Computed values

Crystal & Symmetry & Case & Method & Remark & Result & experiment \\
\hline
CaSc2O4 & Cmcm & interstitial Sc & r²SCAN with HSE06 band edges & further charges may be stable & unpaired electron count at charge +3 0.00; unpaired electron count at charge +2 1 & - \\
Zr0.767Hf0.233C & Fm-3m, no. 225 & random substitutional alloy & DFT-r2SCAN & - & cell volume per atom 12.9 Å³ per atom & - \\
CsCl-type TiIr(100) slab & - & terminated by half a layer of Ir, with Ti beneath & DFT-r2SCAN & - & shift of the outer Ir atoms toward the vacuum, relative to the slab midplane -0.25 Å & - \\
alpha-spodumene (LiAlSi2O6) & - & V(Si) defect & r²SCAN with HSE06 band edges & further charges may be stable & photoluminescence linewidth at 300 K for recombination of a conduction-band electron with the defect in charge state -3 0.87 eV & - \\
triclinic SrZnNi(PO4)2(01-1) slab & P-1, no. 2 & terminated by 2 O, with O beneath & r²SCAN+U & - & energy of occupied surface states above the valence band maximum 0.46 eV; unoccupied surface-state position below the conduction band edge 0.10 eV; average surface stress (fxx + fyy)/2 (positive in tension) 0.8 N/m & - \\
o-hafnium dioxide & Pca21, no. 29 & Gd(Hf) defect & DD-RSH-CAM & - & photoluminescence linewidth at 300 K for recombination of a conduction-band electron with the defect in charge state 0 0.69 eV & - \\
tetragonal Zr2Ni2InSb(101) slab & I-42d, no. 122 & terminated by half a layer of Ni, with ZrSb beneath, from the bulk band edges & DFT-r2SCAN & - & electron affinity 3.67 eV & - \\
Cs2Te3 & Cmc21 & Br on Te's site, site 8b at 0.25 0.33 0.85 & r²SCAN+rVV10 with HSE06 band edges & - & trap level Et − Ev (+/0) 0.66 eV; donor ionization energy (+/0) 0.51 eV; acceptor ionization energy (0/−) 0.98 eV; trap depth Ec − Et (0/−) 0.18 eV & - \\
monoclinic Dy4B4O11F2(20-1) slab & C2/c, no. 15 & BOF-terminated, with O beneath, from the bulk band edges & DFT-HSE06 & 4f levels left out & electron affinity 1.12 eV & - \\
Pt3Al & I4/mcm & (110) surface, ending in half a plane of Pt over Pt & DFT-r2SCAN & - & average surface stress (fxx + fyy)/2 (positive in tension) 1.5 N/m & - \\
Sr0.65Ba0.35WO4 & I41/a & random alloy & DFT-r2SCAN & - & cell volume per atom 15.4 Å³ per atom & - \\
tetragonal LaMg2AuGa(112) slab & I4mm, no. 107 & Au-terminated, with LaMg2 beneath & DFT-r2SCAN & - & electron work function 3.54 eV & - \\
tetragonal NaPrO2 & I41/amd, no. 141 & Pr(Na) defect & DD-RSH-CAM & further charges may be stable; 4f levels left out & trap level Et − Ev (2+/+) 5.57 eV; trap depth Ec − Et (2+/+) 0.73 eV; trap level Et − Ev (+/0) 5.82 eV; donor ionization energy (+/0) 0.48 eV & - \\
orthorhombic SrAuAl2(010) slab & Cmcm, no. 63 & Sr-terminated, with 2 Al beneath & DFT-r2SCAN & - & average surface stress (fxx + fyy)/2 (positive in tension) 0.3 N/m & - \\
tetragonal Sr2Au4GaSi3(112) slab & P-4m2, no. 115 & AuSi-terminated, with Sr2Au2GaSi beneath & DFT-r2SCAN & - & shift of the outer Au atoms toward the vacuum, relative to the slab midplane -0.39 Å; shift of the outer Si atoms toward the vacuum, relative to the slab midplane -0.03 Å & - \\
β-Ga2O3 & C2/m & Li on Ga's site next to Zn on Ga's site & PBE0 & the host may rearrange around Li_Ga–Zn_Ga(+1) & pairing energy for (Li(Ga)-Zn(Ga))⁺ formed from Li(Ga)⁺ + Zn(Ga)⁰ (positive = bound) 1.06 eV & - \\
monoclinic S2I2O11 (iodyl disulfate) & P21/c, no. 14 & H(i) defect, atomic chemical potentials pinned by the products of host decomposition & r²SCAN+rVV10 with HSE06 band edges & further charges may be stable & formation energy (EF = Eg/2) 0.62 eV & - \\
orthorhombic Ba2BN2F & Pnma, no. 62 & Nd(Ba) defect, Wyckoff 4c, x = 0.03, y = 0.25, z = 0.17, in the chemical potential limit that most favors the defect & r²SCAN with HSE06 band edges & - & defect formation energy at the valence band maximum (q = +1) -2.27 eV & - \\
AuInS & P21/c & Au vacancy, in the growth that favours it most & r²SCAN with HSE06 band edges & - & formation energy (EF = Eg/2) 1.30 eV & - \\
MgZn2O3 & Imm2 & F on O's site, site 2b at 0 0.5 0.74 & DFT-HSE06 & - & trap level Et − Ev (+/0) 3.14 eV; donor ionization energy (+/0) 0.06 eV & - \\
MgCdSi2As4 & I-4 & Mg vacancy & DD-RSH-CAM & further charges may be stable & trap level Et − Ev (−/2−) 0.70 eV; trap depth Ec − Et (−/2−) 1.24 eV & - \\
beta-tin(II) selenide(010) slab & Cmcm, no. 63 & Sn-terminated, with Se beneath, from the bulk band edges & DFT-HSE06 & - & ionization potential (IP) 4.34 eV & SnSe (orthorhombic (GeS-type, Pnma)): ionisation energy 4.92 eV ((100) face, XPS secondary cut-off) \\
beta-nickel monoaluminide & - & dilute Bi impurity & DFT-r2SCAN & it replaces Al; with a chemical potential of -1.14 eV for the replaced atom & enthalpy of dissolution of the solute from its elemental form 2.62 eV & - \\
hexagonal lanthanum(III) oxide & P-3m1, no. 164 & V(La)-Sr(La) complex & PBE0 & the host may rearrange around Sr_La–v_La(0); the host may rearrange around Sr_La–v_La(-2) & trap level Et − Ev (0/2−) 1.66 eV & - \\